At the HSE06 level, Ba3Al2O6 in I4/mmm shows a theoretical E_gap of 3.0 eV.

At the HSE06 level, BaSrGdBiO6 in P-1 shows a theoretical E_gap of 3.5 eV.

According to HSE06, Mg15ZnB144N16 in R3m has a theoretical E_gap of 2.3 eV.

According to HSE06, Zn2Ge3O8 in P4332 has a theoretical E_gap of 4.6 eV.

At the r2SCAN level, Cd2GeTe4 in I-4 shows a theoretical E_gap of 0.9 eV.

At the r2SCAN level, TmAgW2O8 in P2/c (remark: 4f levels left out) shows a theoretical E_gap of 2.2 eV.

At the HSE06 level, Sr4Zr3O10 in Fmm2 shows a theoretical E_gap of 4.8 eV.

At the HSE06 level, AuSeO3 in P-1 shows a theoretical E_gap of 2.3 eV.

At the HSE06 level, monoclinic Cu2SiS3 shows a theoretical E_gap of 2.5 eV. Experimentally, it has a band gap of 2.56 eV (powder).

At the HSE06 level, LiBiO2 in Ibam shows a theoretical E_gap of 3.1 eV.

At the an optimally tuned hybrid with spin-orbit coupling level, sulvanite-type Cu3TaS4 in P-43m shows a theoretical E_gap of 3.2 eV. As measured, Cu3TaS4 (P-43m) has an optical gap of 2.7 eV (at an unstated temperature, by optical absorption).

According to HSE06, jadeite (NaAlSi2O6) in C2/c has a theoretical E_gap of 7.5 eV.

At the HSE06 level, ZrSn(BO3)2 in R-3 shows a theoretical E_gap of 4.5 eV.

According to an optimally tuned hybrid with spin-orbit coupling, chalcopyrite AgAlS2 in I-42d has a theoretical E_gap of 3.8 eV. In the lab, it shows a band gap of 3.13 eV (chalcopyrite).

According to HSE06, Zn3O(SO4)2 in P21/m has a theoretical E_gap of 5.7 eV.

According to DD-r2SCANH with spin-orbit coupling, Ga4AsP3 in P-43m has a theoretical E_gap of 2.0 eV. Measurements on GaP0.75As0.25 (alloy, F-43m) find a band gap of 2.12 eV (300 K, indirect, single-crystal epitaxial film, optical measurement).